Crystal  Space group  System  measured  Theory  Remark  Result
scheelite-type CaMoO4  -  -  band gap 3.87 eV (powder, optical band gap)  HISS  -  calculated largest spacing between adjacent energy levels near the Fermi level 5.795 eV; calculated ε(lowest unoccupied) − ε(highest occupied) 5.795 eV
strontium thorium bromide (SrThBr6)  -  freestanding sheet  -  HISS  -  calculated largest spacing between adjacent energy levels near the Fermi level 4.444 eV; calculated ε(lowest unoccupied) − ε(highest occupied) 4.444 eV
Ti2IrAl3  P63/mmc  neutral Ir-on-Ti antisite, 36-atom cell  -  r2SCAN+D3(BJ)-ATM  -  density of states N(E) averaged over approximately EF ± 0.4 eV 0.667 states/eV per atom; spin polarization ratio near the Fermi energy 9.64 %; net magnetic moment of the simulation cell (spin only) 5.715 μ_B; maximum spin magnetic moment on a single atom 0.743 μ_B
Ag3Zn3Al2 intermetallic  C2/m  -  -  MACE-MPA-0 (machine-learned potential)  -  G_VRH 17.86 GPa; E_Hill 49.58 GPa; Poisson's ratio (Voigt–Reuss–Hill average) 0.388; speed of sound (longitudinal, polycrystalline) 3.686 km s⁻¹; transverse acoustic velocity vT in polycrystalline form 1.575 km s⁻¹; θD^el 208.0 K
potassium gold cobalt oxide (K2AuCoO4)  Pm  -  -  WC  -  maximum spin magnetic moment on a single atom 1.509 μ_B
HfMnIr2 intermetallic  Fm-3m  (110) facet, 6.7 Å film  -  hybrid DFT (HSE06)  -  magnetic moment 1.18 μB per atom
indium aluminum antimonide (InAl2Sb3)  Cc  -  -  DFT-PBEsol  -  volume 30.8 Å^3/atom
scandium sulfide (Sc2S)  P63mc  -  -  DFT (r2SCAN)  -  a-axis lattice constant 3.542 Å; unit-cell edge length c 11.43 Å
PtAl8 intermetallic  I4/mmm  neutral He in an interstitial position, 27-atom cell, Al-rich  -  PET-OMAD-S (machine-learned potential)  -  E_f 3.80 eV
yttrium silicide (YSi2)  -  (110) slab, about 8 Å thick, with La for the outermost Y  -  hybrid DFT (HSE06)  -  workfunction 3.37 eV
Ba2YAg3Bi4 intermetallic  P-4m2  -  -  r2SCAN+SOC  -  density of states N(E) averaged over approximately EF ± 0.4 eV 0.400 states/eV per atom
calcium chromium niobium oxide (Ca2CrNbO6)  P21/c  (010) facet, 8.2 Å film  -  hybrid DFT (HSE06)  not the ground state  surface energy 1.42 J/m²
hexagonal LaBr3  P63/m  -  optical gap 5.4 eV (10 K, synchrotron luminescence excitation spectra)  DFT (r2SCAN)  -  calculated lowest direct bandgap 3.567 eV
RuNi2Cu2Al5 intermetallic  Amm2  -  -  SevenNet-l3i5 (machine-learned potential)  -  volume 12.8 Å^3/atom
MgIrCoAl intermetallic  F-43m  Rh-for-Co substitution, 1 in 8  -  optB86b-vdW  doubtful: it includes the strain energy of another functional's geometry  ΔE_sub -1.12 eV
Sm2CN2O2  P-3m1  -  -  TM  -  density of states N(E) averaged over approximately EF ± 0.2 eV 0.786 states/eV per atom; spin polarization ratio near the Fermi energy 100 %; maximum spin magnetic moment on a single atom 4.916 μ_B